First-principles data

DFT (r2SCAN) run on tetragonal NiFeCaAs2 [I-4m2] finished: atomic volume = 17.4 A^3/atom
r2SCAN+U run on triclinic Fe2CuLi7O10 [P-1] finished: atomic volume = 8.3 A^3/atom
r2SCAN+rVV10 run on monoclinic TaSnO2F3 [P21/m], spin polarization neglected finished: atomic volume = 15.4 A^3/atom
r2SCAN+rVV10 run on tetragonal Ac2TeSeF2 [P4/nmm] finished: atomic volume = 23.9 A^3/atom
r2SCAN+rVV10 run on RbMn2TcN4 [I-42m] finished: atomic volume = 13.9 A^3/atom
DFT-PBE run on orthorhombic indium orthovanadate finished: atomic volume = 14.2 A^3/atom; vs measured: volume = 13.53 Å³/atom (diffraction)
DFT (r2SCAN) run on gamma-aluminium oxide hydroxide [Cmc21] finished: atomic volume = 8.0 A^3/atom; vs measured: volume = 8.16 Å³/atom (diffraction)
HSEsol run on K2SbCl6 [P-1] finished: atomic volume = 30.0 A^3/atom
r2SCAN+rVV10 run on rhombohedral AlKSiO4 [R-3m] finished: atomic volume = 14.6 A^3/atom; vs measured: AlKSiO4 (P63): volume = 14.32 Å³/atom (diffraction)
DFT (r2SCAN) run on hexagonal OsNiMo2P2 [P-62m] finished: atomic volume = 13.0 A^3/atom
DFT (r2SCAN) run on CuMn2O5(OH) [Pmn21] finished: atomic volume = 8.5 A^3/atom
r2SCAN+rVV10 run on monoclinic U3Sb2As3 [P21/m] finished: atomic volume = 24.8 A^3/atom
DFT (r2SCAN) run on hexagonal PtCeP [P63/mmc] finished: atomic volume = 20.5 A^3/atom
DFT (r2SCAN) run on trigonal Co (cobalt metal) [P-3m1] finished: atomic volume = 10.7 A^3/atom; vs measured: Co (Fm-3m): volume = 11.13 Å³/atom (diffraction)
r2SCAN+rVV10 run on hexagonal Nb3K3Si2O13 [P-62m] finished: atomic volume = 13.2 A^3/atom; vs measured: volume = 13.53 Å³/atom (diffraction)
DFT (r2SCAN) run on cubic InNi4Yb [F-43m] finished: atomic volume = 14.0 A^3/atom
DFT-PBE run on Mn2FePt [P4/mmm] finished: atomic volume = 13.1 A^3/atom
DFT (r2SCAN) run on monoclinic Cu2Te (dicopper telluride) [C2/m] finished: atomic volume = 19.7 A^3/atom
r2SCAN+rVV10 run on triclinic Mg2TlBr6 [P-1] finished: atomic volume = 28.7 A^3/atom
DFT (r2SCAN) run on orthorhombic IrZrSi [Pnma] finished: atomic volume = 16.0 A^3/atom
hybrid DFT (HSE06) run on monoclinic RuOF3 [Cc] finished: atomic volume = 12.7 A^3/atom
r2SCAN+rVV10 run on tetragonal MgSiSe3 [P42/mnm] finished: atomic volume = 27.4 A^3/atom
DFT (r2SCAN) run on Ba3NiFe2O9 [P63/mmc] finished: atomic volume = 12.5 A^3/atom
r2SCAN+rVV10 run on Mg7Zr2S11 [C2/m] finished: atomic volume = 19.3 A^3/atom